Hf₃Zr₂S₁₀ [C2/m] by PBE+D3(BJ) → mean spacing of the layers 5.737 Å
Ta2O5 [Cmmm], (010) surface, 19.3 Å film by LDA → calculated band gap 0.9 eV [lab value: bulk Ta2O5 (phase not stated): band gap 4.2 eV (300 K)]
δ′-LiAl₃ [Pm-3m] by PBE → density of states within about 0.2 eV of the Fermi level 0.317 states/eV per atom, mean Fermi velocity 11.96 10⁵ m/s
InGaSeTe [P3m1], atomically thin sheet, 1-layer by PBEsol+D3(BJ) → calculated band gap 0.4 eV
gallium selenide (GaSe), neutral vacant Se site (Va(Se)) in a sheet, 64-atom supercell, Ga-rich conditions by SevenNet-0 (machine-learned potential) → defect formation energy 0.8 eV
TaMoSe₂S₂ [Cm], atomically thin sheet, 1-layer by LDA (remark: doubtful) → work function 5.7 eV
Ge₂Si [I4/mmm], atomically thin sheet, 1-layer by r²SCAN → work function 4.5 eV
hcp nickel(10-10) slab, film 16.9 angstroms in thickness by r²SCAN → work function 4.8 eV [lab value: Ni (Fm-3m): work function 5.35 eV]
CuZr₂Sb₃ [P-4m2] by PBEsol → density of states within about 0.4 eV of the Fermi level 0.569 states/eV per atom
alpha-germanium telluride(11-20) slab, film 4.2 angstroms in thickness by HSEsol → ionization potential 4.7 eV
W₃AlMo₂N₆ [Cm] by PBE → lattice constant a 12.31 Å, lattice constant b 2.853 Å, lattice constant c 7.499 Å
TaNbWC₃(110) slab [I4mm], film 8.8 angstroms in thickness by LDA → calculated band gap 0.0 eV
niobium nitride (NbN), (10-10)-cut slab, thickness ≈ 8 Å, Mo substituted for the outermost Nb by PW91 → density of states within about 0.2 eV of the Fermi level 0.512 states/eV per atom, spin polarisation near the Fermi level 36.60 %, largest spin moment on one atom 0.727 μB
GeSiO4 [C2221], N substituting for O (site 1 of 2), 6.25% N by HSE06@PBE → calculated gap between filled and empty levels 3.047 eV, net spin moment of the cell 1 μB, largest spin moment on one atom 0.297 μB
HfTiV₂O₈ [C222] by MACE-MPA-0 (machine-learned potential) → volume 12 Å³ per atom
RbGeCl3 [P21/m], (100) surface, 5.5 Å film by PBE+D3(BJ) → ionization potential 6.2 eV
HfZnO₃ [R32], neutral interstitial F (Fᵢ), 40-atom simulation cell by PBEsol (remark: doubtful: the moment doesn't fit the electron count, so bands are partly filled on this k-mesh) → calculated widest gap near the Fermi level 3.392 eV, calculated gap between filled and empty levels 0.000 eV
YLuTa₂O₈ [P2] by PBE → calculated widest gap near the Fermi level 4.152 eV, calculated gap between filled and empty levels 4.152 eV
TiVO₄(010) slab [Cmmm], film 9.9 angstroms in thickness by PET-OMat-S (machine-learned potential) → surface energy 0.6 J/m²
Zr3S2Se2Te2 [C2] by rVV10 → energy of formation -1.3 eV per atom
LaIr₃Ge₂ [P6/mmm] by PBEsol → density of states within about 0.4 eV of the Fermi level 0.340 states/eV per atom
GST124 (GeSb₂Te₄) [R-3m], neutral vacant Te site (Va(Te)) (next to 3 Sb and 3 Te), supercell size: 28 atoms, reference: pure elements by r²SCAN → defect formation energy 0.4 eV
Ga2AlInAs3Sb [Pmm2] by PBE+D3(BJ) (remark: doubtful: it includes the strain energy of another functional's geometry) → energy of mixing from Ga2Al2As3Sb and Ga2In2As3Sb in the Pmm2 structure -0.683 meV/atom
Al₂InN₃(10-10) slab [P-3m1], film 10.5 angstroms in thickness by PBE → calculated band gap 0.0 eV
VAuZn2 [P4/mmm], (110) surface, 3.9 Å film by PBE → density of states within about 0.2 eV of the Fermi level 0.675 states/eV per atom
TiCo2Mn [Fm-3m] by revPBE → calculated band gap 0.0 eV
ZrWGe₂Si₂ [Amm2] by r²SCAN+D3(BJ) → density of states within about 0.2 eV of the Fermi level 0.335 states/eV per atom
indium monotelluride (InTe) [P6₃/mmc], atomically thin sheet, 3-layer slab by r²SCAN+D3(BJ) → calculated smallest direct gap 1.187 eV [lab value: InTe (P63/mmc): band gap 1.8 eV (film, 2 layers, scanning tunnelling spectroscopy)]
HfTiSi₂(010) slab [P2₁/m], film 7.4 angstroms in thickness by r²SCAN → mean distance to the nearest neighbour 2.489 Å, distance between the film's outermost nuclei 5.737 Å, shortest distance between two atoms 2.365 Å
TaPtAs2Br2 [Pm], sheet, 1 layer by PBE+D3(BJ) (remark: doubtful) → work function 4.9 eV
GaAlAsSb(11-20) slab [P3m1], film 8.4 angstroms in thickness by LDA (remark: doubtful: it includes the strain energy of another functional's geometry) → surface energy 0.6 J/m²
Ti₂NbTa₂C₅ [R3m] by PBE → density of states within about 0.4 eV of the Fermi level 0.301 states/eV per atom